Simulation summary

We ran DFT-r2SCAN on ThMn2 (Fd-3m) and found that its stabilisation of the most favourable collinear or non-collinear magnetic structure with respect to FM is 165 meV per magnetic atom.
We ran derived from G0W0 from HSE06 on Ba4(Se2)(HF2)2F4 (P-1) and found that its E_g(G0W0) − E_g(HSE06) is 1.48 eV.
When Lu4Y2O9 (C2/m) is calculated with DFT-r2SCAN, the r2SCAN electronic dielectric constant is 4.12.
We ran DFT-PBEsol on CeNb5Ru4 (P4/m, tetragonal) and found that its log10 of the Kondo temperature T_K in K is 4.1, its Kondo-model probability of an empty cerium 4f shell is 47 % and its 4f hybridization strength averaged over the 3 eV below the Fermi level is 331 meV.
We ran DFT-r2SCAN on K2NaAs7 (Cc, monoclinic) and found that its density is 3.33 g cm⁻³ and its crystal binding energy relative to isolated atoms is 2.69 eV atom⁻¹.
We ran DFT-HSE06 on La2SnSe3 (P-4m2) and found that its computed band gap is 0.27 eV.
When Cs2CaPt2 (Ibam, orthorhombic) is calculated with DFT-PBE, the computed band gap is 1.32 eV.
We ran r2SCAN+U on Fe3SbAs2O12 (P2/c, monoclinic) and found that its formation energy is -1.56 eV atom⁻¹.
When ZnTaO3F (P-1, triclinic) is calculated with G0W0 from r2SCAN (with r2SCAN's spin-orbit coupling added), the computed lowest direct energy gap at the G0W0 level including spin–orbit interaction is 6.62 eV and the computed offset of the smallest direct gap above the band gap in G0W0 with SOC is 0.25 eV.
When Os2Si (I4/mmm, tetragonal) is calculated with DFT-PBE, the atomic volume is 13.4 Å³ per atom.
When KH2PO4 (Cm, monoclinic) is calculated with r2SCAN0, the computed smallest direct gap is 8.60 eV, the density is 2.24 g cm⁻³ and the E_compound − E_competing phases is 27 meV atom⁻¹. Experiment gives KH2PO4 (I-42d) a density of 2.34 g/cm³ (single crystal, 293 K). Experiment gives KH2PO4 (tetragonal paraelectric, I-42d) a band gap of 7.6 eV.
We ran DFT-r2SCAN on LiPdAlF6 (P-31c, trigonal) and found that its computed smallest direct gap is 2.68 eV.